DFT results

[vdW-DF-C09] orthorhombic W2Ta (Fmmm, orthorhombic): volume per atom = 16.4 Å^3/atom
[rev-vdW-DF2] monoclinic Sn2Ge2TeSSe2 (Pm, monoclinic), 3/3 superlattice: volume per atom = 26.0 Å^3/atom
[PBE+D3(BJ)] cadmium difluoride, 2D slab, bilayer, 0° twist, F atop F: a-axis length = 3.541 angstrom, mean nearest-neighbor separation = 2.279 angstrom, out-of-plane distance between the outermost atoms = 7.067 angstrom, center-to-center interlayer distance = 5.048 angstrom
[GW (G₀W₀@PBEsol)] cubic PbCdCs2F6 (Fm-3m, cubic), 1/1 superlattice: calculated bandgap energy = 6.04 eV
[PET-MAD-S 1.6 (machine-learned potential)] monoclinic PdPtTe2Se2 (P2, monoclinic), 2/2 superlattice: G_Hill = 22.54 GPa, E_Hill = 55.75 GPa
[PBE] K4Cl2IBr (P2/m), 1 + 1 superlattice: heat of formation = -1.85 eV per atom
[PBEsol] trigonal Al2In2PNSb2 (P3m1, trigonal), 1/1 superlattice: D_calc = 4.864 g/cc, mean nearest-neighbor separation = 2.327 angstrom, a-axis length = 4.088 angstrom, unit-cell edge length c = 13.50 angstrom, ⟨dNN⟩ for N = 1.863 angstrom, ⟨dNN⟩ for P = 2.366 angstrom
[r2SCAN] tetragonal TiZrBa2O6 (P4/mmm, tetragonal), 2/2 superlattice: volume per atom = 13.8 Å^3/atom
[HSE06] iron dibromide, 2D slab, untwisted bilayer, Br over a subsurface Br site of the other layer: largest atomic spin magnetic moment = 3.635 μ_B
[r2SCAN] fcc palladium: volume per atom = 15.0 Å^3/atom; vs lab value: volume 14.75 Å³/atom (diffraction)
[SCAN] tetragonal platinum (I4/mmm, tetragonal): DOS near EF (about ±0.4 eV) = 0.956 states/eV per atom
[PBEsol] orthorhombic RbO (Immm, orthorhombic): volume per atom = 21.7 Å^3/atom
[PBE+D3(BJ)] Ga2SeS, sheet, two layers, turned 180°, S over a hollow (remark: doubtful): ionization potential (IP) = 5.43 eV
[PBEsol] orthorhombic Bi2Ca (Cmcm, orthorhombic): DOS near EF (about ±0.4 eV) = 0.384 states/eV per atom
[r2SCAN+rVV10] hexagonal nickel monoselenide: DOS near EF (about ±0.4 eV) = 0.697 states/eV per atom
[HSE06] InGaPSb (P3m1): calculated bandgap energy = 0.00 eV
[LAK] Bi2Se2Te, 2D slab: EA = 4.42 eV
[PBE] trigonal VTaCN (P3m1, trigonal): DOS near EF (about ±0.4 eV) = 0.620 states/eV per atom
[r2SCAN] orthorhombic Rh2YLaAs2 (Pmm2, orthorhombic), 2/2 superlattice: heat of formation = -1.26 eV per atom
[SCAN] TiSe2, sheet, two layers, parallel, Se over Ti: vacuum work function = 5.44 eV
[WC] WSSe, 2D slab, bilayer, 0° twist, S at the hollow site: calculated minimum direct band gap = 1.114 eV
[r2SCAN+D3(BJ)] PbI2, sheet, two layers, turned 180°, I over I: ionization potential (IP) = 6.47 eV
[PBE] wurtzite indium mononitride (remark: doubtful: it includes the strain energy of another functional's geometry): heat of formation = 0.10 eV per atom; vs lab value: formation enthalpy -4.8 kcal/mol (298 K)
[PET-OMAD-S (machine-learned potential)] orthorhombic AlYGe (Cmcm, orthorhombic): heat of formation = -0.72 eV per atom